Simulation summary

1. HoSeF in Pnma, #62: DFT (r2SCAN) strongest IR peak position 305 cm-1, integrated intensity of the strongest infrared absorption band 235 km/mol, combined IR intensity of all vibrational modes 967 km/mol, ωLO,max 396 cm-1
2. MnP-type molybdenum monoarsenide: DFT (r2SCAN) temperature coefficient of resistivity at 300 K 0.37 % per K, ρ(77 K) 8.4 uOhm cm, 300 K resistivity of a 8 nm line along the most conductive of the three axes 63 uOhm cm, current-weighted average electron MFP ⟨ℓ⟩ at 300 K 3.7 nm, Drude momentum relaxation time at 300 K 9.3 fs, carrier thermal conductivity at 300 K according to the Wiedemann–Franz law 13 W m-1 K-1
3. wurtz-stannite Cu2MgSiS4, absolute temperature 600 K: DFT (r2SCAN) lattice heat conductivity 2.3 W m-1 K-1, phonon thermal conductivity of the isotopically pure crystal 2.3 W m-1 K-1, lattice thermal conductivity at a grain size of 100 nm 1.4 W m-1 K-1, lattice thermal diffusivity 1.1 mm²/s, isochoric volumetric heat capacity 2.14 MJ/(m³ K), anharmonic phonon linewidth as a percentage of phonon frequency (weighted by heat capacity) 6.1
4. Ag2VO2(AsO4) in P-1, holes: r²SCAN with spin–orbit coupling (remark: The undoped crystal's own electrons and holes change the coefficient by 10 μV/K or more up to 10¹⁸ per cm³ at 900 K, and the second set's often at heavier doping and lower temperature too. Those values hang on the gap, and on giving electrons and holes the same relaxation time. r2SCAN usually makes a gap too narrow. HSE06 gives these bands a gap of 2.88 eV; The holes are so heavy that they may hop rather than move in bands, which the calculation assumes) Seebeck coefficient at 900 K and a carrier concentration of 1e+18 cm⁻³ 814 uV/K, Seebeck coefficient at 900 K and a carrier concentration of 1e+19 cm⁻³ 630 uV/K, Seebeck coefficient at 900 K and a carrier concentration of 1e+20 cm⁻³ 432 uV/K, Seebeck coefficient at 900 K and a carrier concentration of 1e+21 cm⁻³ 233 uV/K
5. RbF·H2O in Pnma, #62: DFT (r2SCAN) rms vibrational amplitude of H in the a direction at 298 K 0.212 Å, b-axis RMS displacement of H at 298 K 0.179 Å, u_rms,∥c(H, 298 K) 0.203 Å, rms vibrational amplitude of F in the a direction at 298 K 0.193 Å, b-axis RMS displacement of F at 298 K 0.148 Å, u_rms,∥c(F, 298 K) 0.174 Å
6. BaTiOF4 in Pbcm, O 1s core level, reference: IrO2, in space group 136: DFT (r2SCAN) core-level binding energy referenced to the VBM 527.55 eV, XPS chemical shift -2.45 eV, ΔBE (initial-state contribution) -4.07 eV, core-hole screening contribution to the binding energy shift 1.63 eV
7. LiCaSb in Pnma: DFT (r2SCAN) rms vibrational amplitude of Sb in the a direction at 298 K 0.095 Å, b-axis RMS displacement of Sb at 298 K 0.087 Å, u_rms,∥c(Sb, 298 K) 0.100 Å
8. ZnNi3O7 in R-3, #148: r²SCAN+U one-dimensional rms displacement of Zn atoms at 0 K 0.041 Å, one-dimensional rms displacement of Ni atoms at 0 K 0.033 Å, one-dimensional rms displacement of O atoms at 0 K 0.050 Å
9. tetrasodium silicate in P-1, #2: DFT (r2SCAN) atomic volume 13 Å³/atom; vs expt.: volume = 12.71 Å³/atom (diffraction)
10. NbPtGa in F-43m, #216: DFT (r2SCAN) maximum thickness-shear electromechanical coupling coefficient k² 0.1 %, maximum e31,f of a clamped film 0.18 C/m2, energy harvesting figure of merit in the optimum orientation 0.13 GPa
11. germanium disulphide in P4_2/nmc, #137, absolute temperature 600 K: r²SCAN+rVV10 lattice heat conductivity 12 W m-1 K-1, phonon thermal conductivity of the isotopically pure crystal 12 W m-1 K-1, lattice thermal conductivity at a grain size of 100 nm 9.0 W m-1 K-1, lattice thermal diffusivity 6.5 mm²/s, isochoric volumetric heat capacity 1.81 MJ/(m³ K), anharmonic phonon linewidth as a percentage of phonon frequency (weighted by heat capacity) 1.8
12. germanous oxide in Pca2_1, #29, free carriers (electrons): HSE06 with spin–orbit coupling peak τ-scaled power factor σS²/τ at 300 K 23 ×10¹⁰ W/(m K² s), peak τ-scaled power factor σS²/τ at 600 K 65 ×10¹⁰ W/(m K² s), peak τ-scaled power factor σS²/τ at 900 K 100 ×10¹⁰ W/(m K² s)
13. Sr5Sn2P6 in Pbam, #55, free carriers (electrons): r²SCAN with spin–orbit coupling (remark: The undoped crystal's own electrons and holes change the coefficient by 10 μV/K or more up to 10¹⁸ per cm³ at 900 K, and the second set's often at heavier doping and lower temperature too. Those values hang on the gap, and on giving electrons and holes the same relaxation time. r2SCAN usually makes a gap too narrow. HSE06 gives these bands a gap of 1.02 eV) Seebeck coefficient at 300 K and a carrier concentration of 1e+18 cm⁻³ -327 uV/K, Seebeck coefficient at 300 K and a carrier concentration of 1e+19 cm⁻³ -154 uV/K, Seebeck coefficient at 300 K and a carrier concentration of 1e+20 cm⁻³ -66 uV/K
14. potassium gallium disulfide in C2/c, #15: DFT (r2SCAN) high-frequency dielectric constant 4.00, ionic permittivity 8.61, refr. index 2.00, double refraction 0.100, sub-bandgap reflectance 0.111, electronic polarizability 11.9 Å³ per formula unit
15. MgP6N12H4 in Cmce, #64: DFT (r2SCAN) average frequency weighted by the Mg partial VDOS 247 cm-1, average frequency weighted by the P partial VDOS 589 cm-1, average frequency weighted by the N partial VDOS 672 cm-1, average frequency weighted by the H partial VDOS 1664 cm-1
16. Cu2MoSe4 in P-42m, #111: r²SCAN+rVV10 (remark: without LO-TO splitting) ω_max(Γ) 340 cm-1